First-principles data

rhombohedral NbTaCN (R3m) | LDA (VWN) | electronic density of states near the Fermi level (within about 0.2 eV): 0.299 states/eV per atom | avg. Fermi velocity vF: 7.804 10⁵ m/s
α-nickel(II) sulfide (P63/mmc) | LDA (remark: without LO-TO splitting) | top zone-centre optical mode: 310 cm^-1; vs lab value: NiS (R3m): highest zone-centre phonon 370 cm⁻¹ (Raman)
monoclinic ordered SnS0.5Se1.5 (P2/m), (001) in-plane biaxial strain of +1.2% | PBE+D3(BJ) | harmonic mean of the directional hole effective masses: 0.557 m_e | energy difference ΔE with respect to the unstrained lattice: 2.569 meV atom⁻¹ | mean in-plane stress (negative in compression): 1.354 GPa
Ga2AlSb3 (Cc) | PBEsol | enthalpy of formation: -0.13 eV atom⁻¹
Mo3WTe8 (Imm2), +1% biaxial strain in the (010) plane | rev-vdW-DF2 | atomic volume: 25.8 Å^3/atom
B3 lithium chloride | PBEsol | atomic volume: 20.1 Å^3/atom; vs lab value: LiCl (Fm-3m): volume 17.00 Å³/atom (diffraction)
tetragonal ZnNiLa2As4 (P-4m2), at a pressure of 4 GPa | PBEsol | electronic density of states near the Fermi level (within about 0.2 eV): 0.280 states/eV per atom
monoclinic ordered Mo0.5W0.5S1.5Se0.5 (Pm) | rVV10 | computed smallest direct gap: 1.414 eV
orthorhombic VTa3Se10 (Amm2) | PBEsol | atomic volume: 31.2 Å^3/atom
hexagonal AlScY2O6 (P-6m2), at a pressure of 3 GPa | MS2 | computed bandgap: 3.57 eV
HfPtS4 (P2/m) | optB88-vdW | computed bandgap: 0.70 eV
YAlO3 (I4/mcm) | HSE06@PBE | computed bandgap: 5.50 eV